Relaxed structures from a DFT study of interstitial Ar in MgAl2O4 (Fd-3m)

They can include metastable forms and reference structures, such as a clean host or a free molecule. Learned potentials proposed many of the starting structures, and made any amorphous part.

A periodic cell (Al24ArMg12O48, charge -3, net moment 1 μB), relaxed in DD-RSH-CAM:
85
Lattice="-8.0847 -4.0424 4.0424 -4.0424 4.0424 8.0847 -4.0424 8.0847 -4.0424" pbc="T T T"
Al -4.098 6.016 -2.074
O -5.991 6.095 -2.063
Al -6.038 8.043 -2.065
O -4.322 5.992 -0.256
Al -6.107 5.939 -0.179
O -6.03 7.817 -0.223
Al -1.986 2.035 -0.016
O -10.017 4.021 0.014
O -7.886 5.898 -0.009
O -3.899 1.891 0.065
Al -8.109 4.059 0.054
O -6.197 4.058 0.065
Mg -7.017 1.028 0.934
Mg -6.756 9.255 0.862
Mg -11.127 5.234 1.169
O -6.033 5.892 1.683
O -9.678 6.441 1.66
O -3.9 0.129 1.88
O -2.143 1.934 1.851
Al -6.005 4.083 1.931
O -7.938 4.235 1.945
Al -7.896 6.212 1.888
O -7.924 8.153 1.946
Al -10.097 0.051 2.038
O -10.268 1.929 2.033
Al -3.993 2.048 1.972
O -5.868 2.207 2.049
O -8.164 -0.072 2.126
O -12.261 3.847 2.146
O -3.971 3.981 2.089
Mg -4.992 -1.002 3.076
Mg -9.146 3.104 3.059
Mg -5.332 6.915 3.201
Al -11.738 6.609 3.507
O -7.36 6.431 3.665
O -9.68 8.337 3.672
O -5.866 3.991 3.846
O -8.171 -1.843 3.906
Al -6.009 2.114 3.948
O -4.082 2.196 3.869
Al -7.901 8.18 3.901
O -9.955 -0.055 3.994
Al -7.985 0.102 3.956
O -6.097 0.281 3.987
O -7.908 2.043 4.051
Al -4.005 4.072 4.071
Al -12.251 3.782 4.153
Ar -9.564 5.652 4.169
O -7.884 10.074 4.201
O -6.049 8.385 4.258
O -10.498 3.378 4.463
O -12.479 5.5 4.593
Mg -11.074 1.333 4.92
Mg -11.101 8.883 4.901
Mg -7 5.083 5.019
O -7.855 0.29 5.749
O -6.098 2.063 5.806
Al -5.815 0.132 5.916
O -7.96 8.135 5.897
Al -7.98 2.085 6.026
O -3.933 4.167 6.011
Al -10.279 3.902 6.234
O -8.229 3.933 6.156
O -5.927 6.218 6.2
Al -14.135 8.078 6.175
O -12.124 3.872 6.251
Al -12.209 5.925 6.33
O -12.263 7.924 6.289
O -9.886 1.857 6.36
O -14.088 6.237 6.373
Mg -9.635 -0.296 6.453
O -10.435 5.705 6.514
Mg -9.122 7.004 7.038
Mg -5.013 2.979 7.107
O -8.077 2.151 7.968
O -9.938 3.773 8.086
Al -8.046 4.016 8.083
Al -10.026 1.954 8.207
O -6.137 4.175 8.164
Al -14.155 6.18 8.235
O -12.328 6.245 8.186
O -10.242 0.099 8.296
O -12.017 1.892 8.282
O -10.18 1.893 10.065
Al -12.096 2.027 10.138

A periodic cell (Al24ArMg12O48, charge -4), relaxed in DD-RSH-CAM with forces of up to 0.16 eV/Å left:
85
Lattice="-8.0847 -4.0424 4.0424 -4.0424 4.0424 8.0847 -4.0424 8.0847 -4.0424" pbc="T T T"
Al -4.174 5.927 -2.169
O -4.303 7.756 -2.203
O -6.063 5.998 -2.105
O -4.297 6.03 -0.361
O -6.005 7.836 -0.363
Al -6.076 5.974 -0.201
Al -1.995 2.061 -0.012
O -10.024 4.048 0.028
O -7.861 5.932 -0.001
O -3.897 1.915 0.068
Al -8.103 4.094 0.067
O -6.184 4.098 0.084
Mg -6.651 9.239 0.847
Mg -7.055 0.99 0.863
Mg -11.123 5.207 1.225
O -5.969 5.946 1.666
O -9.666 6.464 1.652
O -2.134 1.969 1.838
Al -2.069 -0.119 1.876
O -3.911 0.13 1.857
Al -5.986 4.109 1.933
Al -7.877 6.237 1.873
O -7.881 8.154 1.912
Al -10.103 0.073 2.045
O -10.294 1.961 2.035
Al -3.993 2.063 1.968
O -5.882 2.208 2.039
O -7.917 4.286 1.967
O -8.166 -0.077 2.124
O -4.012 3.994 2.088
Mg -4.994 -0.995 3.08
Mg -9.192 3.16 3.08
Mg -5.311 6.937 3.244
Al -11.7 6.377 3.582
O -7.32 6.436 3.642
O -9.659 8.316 3.648
Al -12.139 3.905 3.699
Al -7.876 8.175 3.85
O -8.181 -1.838 3.922
Al -8 0.107 3.948
Al -6.022 2.114 3.928
O -4.071 2.19 3.866
O -5.872 3.988 3.858
O -9.971 -0.03 3.96
O -6.109 0.291 3.968
O -7.941 2.055 4.052
Al -4.009 4.058 4.089
O -7.887 10.02 4.135
Ar -9.478 5.652 4.248
O -6.059 8.402 4.285
O -10.578 3.385 4.564
O -12.533 5.335 4.755
Mg -11.15 8.766 4.842
Mg -11.11 1.364 4.929
Mg -6.999 5.091 5.024
O -7.846 0.256 5.739
O -6.111 2.056 5.793
Al -5.832 0.129 5.909
O -7.967 8.112 5.876
Al -8 2.069 6.022
O -3.946 4.165 6.033
O -8.241 3.925 6.152
O -5.93 6.225 6.201
Al -14.132 8.076 6.203
Al -10.307 3.963 6.298
O -12.27 7.936 6.315
O -9.889 1.81 6.378
Al -12.205 5.879 6.437
O -14.094 6.253 6.413
O -10.395 5.78 6.546
Mg -9.526 -0.321 6.57
O -12.025 4.054 6.753
Mg -5.026 2.969 7.104
Mg -9.106 7.054 7.068
O -8.067 2.12 7.951
O -9.87 3.765 8.119
Al -8.053 4.014 8.058
O -6.193 4.177 8.106
Al -10.026 1.946 8.218
O -10.256 0.089 8.336
O -12.016 1.864 8.303
Al -14.165 6.205 8.261
O -12.336 6.315 8.258
O -10.183 1.896 10.078
Al -12.1 2.019 10.155

A periodic cell (Al24ArMg12O48, charge +2), relaxed in HSE06 with forces of up to 0.13 eV/Å left:
85
Lattice="-8.0847 -4.0424 4.0424 -4.0424 4.0424 8.0847 -4.0424 8.0847 -4.0424" pbc="T T T"
Al -4.02 6.186 -2.006
O -5.957 6.286 -1.996
O -10.043 4.056 -0.161
O -4.214 6.278 -0.152
O -6.046 8.062 -0.191
Al -2.061 2.137 -0.058
Al -8.134 4.134 -0.106
O -8.052 6.082 -0.076
Al -6.102 6.16 -0.113
O -3.991 2.008 0.02
O -6.241 4.27 0.008
Mg -7.137 1.108 0.936
Mg -7.13 9.196 0.944
Mg -11.15 5.168 0.984
Al -8.151 6.204 1.711
O -3.972 0.191 1.796
O -2.18 1.987 1.814
O -8.056 4.325 1.807
O -6.278 6.083 1.8
Al -2.07 0.103 1.934
O -10.197 2.028 1.887
Al -4.096 2.117 1.914
Al -6.113 4.154 1.919
Al -10.091 0.099 2.007
O -6.013 2.24 2.024
O -4.21 4.026 2.033
O -8.205 -0.022 2.082
O -12.285 4.046 2.089
O -10.001 6.325 2.196
O -8.231 8.044 2.196
Mg -5.159 -0.872 2.877
Mg -9.105 3.164 2.981
Mg -5.105 7.127 2.968
O -10.294 8.719 3.62
O -4.201 2.203 3.825
O -5.982 4.021 3.817
O -8.209 -1.807 3.894
O -10.015 -0.016 3.89
Al -6.118 2.134 3.898
Al -4.085 4.118 3.934
Al -8.138 0.101 3.969
Al -12.258 4.11 4.003
Al -10.404 6.042 4.019
O -6.183 0.223 4.091
O -8.02 2.001 4.063
O -10.316 4.236 4.077
O -12.176 6.059 4.097
O -6.159 8.293 4.119
Al -7.966 8.371 4.062
Ar -7.838 5.859 4.217
O -7.913 10.136 4.189
O -9.67 7.702 4.391
Mg -11.174 1.089 4.963
Mg -11.338 9.349 5.125
Mg -6.423 4.431 5.675
O -6.234 2.184 5.801
O -8.019 0.225 5.852
Al -6.134 0.171 5.908
O -12.126 4.235 5.88
O -4.106 4.213 5.9
O -10.327 5.961 5.918
Al -8.198 2.117 5.978
Al -10.202 4.101 6.026
Al -12.235 6.131 6.038
O -7.904 8.322 5.966
O -10.089 2.213 6.095
O -8.282 4.005 6.11
O -5.958 6.264 6.143
O -12.321 8.036 6.101
O -14.134 6.261 6.164
Mg -9.191 -0.877 6.967
Mg -9.157 7.168 6.958
Mg -5.036 2.969 7.147
O -8.325 2.246 7.898
O -10.099 4.01 7.914
O -12.281 6.287 7.923
Al -10.2 2.102 8.013
Al -8.199 4.147 8.005
O -6.236 4.238 8.013
O -10.3 0.178 8.146
O -12.081 1.98 8.137
Al -14.124 6.209 8.089
O -10.29 1.962 9.931
Al -10.199 0.071 10.049
Al -12.162 2.119 10.059

A periodic cell (Al24ArMg12O48, charge -2), relaxed in HSE06 with forces of up to 0.11 eV/Å left:
85
Lattice="-8.0847 -4.0424 4.0424 -4.0424 4.0424 8.0847 -4.0424 8.0847 -4.0424" pbc="T T T"
O -5.83 6.187 -1.992
Al -6.067 8.051 -2.036
Al -3.911 6.21 -1.947
O -6.07 7.807 -0.184
O -9.902 4.001 -0.112
Al -7.975 3.982 -0.147
O -7.795 5.829 -0.118
Al -5.987 5.981 -0.115
O -4.119 6.238 -0.079
Al -1.999 2.01 -0.014
O -6.012 4.101 -0.022
O -3.907 1.889 0.095
Mg -7.078 1.048 1.021
Mg -11.064 5.094 0.953
Mg -6.855 9.141 0.963
O -9.718 6.4 1.384
O -7.832 3.986 1.633
O -6.117 5.881 1.817
Al -8.008 5.982 1.82
O -3.946 0.075 1.901
O -2.129 1.879 1.87
Al -5.984 4.017 1.886
Al -4.011 1.992 2.008
O -10.074 2.054 2.007
O -8.175 -0.089 2.145
Al -10.06 0.091 2.086
O -5.884 2.143 2.07
O -4.069 3.915 2.1
O -12.19 4.057 2.203
O -7.981 7.947 2.173
Mg -8.989 3.344 3.074
Mg -5.211 6.997 3.119
Mg -5.064 -1.06 3.186
O -8.176 5.291 3.52
Ar -10.943 6.574 3.453
O -9.788 8.73 3.68
O -5.865 3.953 3.83
O -8.189 -1.884 3.935
Al -6.068 2.109 3.946
O -4.083 2.131 3.912
O -9.958 -0.107 3.962
Al -8.066 0.065 4.043
O -6.17 0.29 4.034
Al -4.019 4.032 4.042
O -8.015 2.001 4.109
Al -12.268 4.044 4.137
Al -8.105 8.254 4.193
O -10.341 4.139 4.343
O -6.183 8.219 4.268
O -7.824 10.18 4.301
O -12.881 5.734 4.406
Al -9.312 5.757 4.732
Mg -11.098 1.034 5.017
Mg -11.081 9.156 5.035
Mg -6.914 4.974 5.066
O -6.177 2.085 5.776
O -7.992 0.182 5.91
Al -5.822 0.162 5.918
Al -8.088 2.057 6.019
O -3.971 4.153 5.987
O -12.17 4.039 6.071
Al -12.309 5.973 6.111
O -12.223 7.903 6.066
Al -14.183 8.077 6.117
O -7.845 8.428 6.14
O -10.026 2.096 6.233
Al -10.322 3.924 6.205
O -8.267 3.987 6.16
O -10.408 5.821 6.185
O -5.927 6.195 6.187
O -14.187 6.228 6.372
Mg -8.955 7.056 6.932
Mg -9.228 -0.983 7.057
Mg -5.055 2.88 7.137
O -8.202 2.154 7.952
O -10.028 3.884 8.046
O -12.26 6.131 7.955
Al -10.098 2.008 8.146
Al -8.098 4.044 8.087
O -10.232 0.139 8.241
O -12.031 1.907 8.228
O -6.166 4.133 8.171
Al -14.103 6.155 8.205
O -10.215 1.906 10.038
Al -12.125 2.027 10.13

A periodic cell (Al24ArMg12O48, charge +2), relaxed in DD-RSH-CAM with forces of up to 0.28 eV/Å left:
85
Lattice="-8.0847 -4.0424 4.0424 -4.0424 4.0424 8.0847 -4.0424 8.0847 -4.0424" pbc="T T T"
Al -4.026 6.19 -2.01
O -5.964 6.288 -1.99
O -10.04 4.052 -0.167
O -4.217 6.279 -0.159
O -6.036 8.057 -0.192
Al -2.061 2.134 -0.056
Al -8.134 4.132 -0.105
O -8.048 6.078 -0.069
Al -6.099 6.157 -0.113
O -3.988 2.002 0.029
O -6.245 4.272 0.013
Mg -7.14 1.109 0.938
Mg -7.123 9.198 0.941
Mg -11.157 5.165 0.976
Al -8.149 6.2 1.704
O -3.971 0.195 1.798
O -2.183 1.983 1.812
O -8.049 4.326 1.803
O -6.278 6.075 1.795
Al -2.072 0.102 1.941
O -10.209 2.03 1.875
Al -4.097 2.118 1.917
Al -6.109 4.15 1.921
Al -10.096 0.101 2.01
O -6.011 2.24 2.032
O -4.21 4.024 2.036
O -8.217 -0.021 2.088
O -12.29 4.042 2.089
O -10 6.321 2.194
O -8.232 8.036 2.194
Mg -5.155 -0.873 2.884
Mg -9.112 3.159 2.976
Mg -5.105 7.132 2.969
O -10.299 8.688 3.62
O -4.199 2.206 3.822
O -5.97 4.012 3.821
O -8.213 -1.796 3.894
O -10.015 -0.018 3.885
Al -6.114 2.138 3.905
Al -4.086 4.119 3.936
Al -8.143 0.108 3.972
Al -12.255 4.104 4.002
Al -10.406 6.037 4.02
O -6.187 0.231 4.096
O -8.018 2.002 4.064
O -10.319 4.241 4.081
O -12.165 6.057 4.1
O -6.171 8.299 4.122
Al -7.966 8.374 4.06
Ar -7.834 5.849 4.214
O -7.92 10.13 4.181
O -9.644 7.686 4.357
Mg -11.172 1.094 4.965
Mg -11.335 9.349 5.114
Mg -6.432 4.437 5.668
O -8.022 0.233 5.848
O -6.241 2.182 5.803
Al -6.143 0.165 5.906
O -12.124 4.239 5.873
O -4.101 4.222 5.895
O -10.332 5.958 5.914
Al -8.197 2.121 5.979
Al -10.202 4.104 6.032
Al -12.235 6.132 6.039
O -7.903 8.329 5.956
O -10.084 2.22 6.101
O -8.279 3.996 6.126
O -12.319 8.041 6.107
O -14.126 6.27 6.16
O -5.949 6.262 6.156
Mg -9.193 -0.881 6.972
Mg -9.152 7.167 6.964
Mg -5.034 2.981 7.14
O -8.333 2.248 7.904
O -10.095 4.011 7.913
O -12.286 6.29 7.919
Al -10.202 2.107 8.017
Al -8.195 4.144 8.011
O -6.238 4.239 8.02
O -10.305 0.185 8.149
O -12.076 1.98 8.139
Al -14.126 6.214 8.083
O -10.297 1.965 9.931
Al -10.191 0.078 10.048
Al -12.164 2.12 10.061
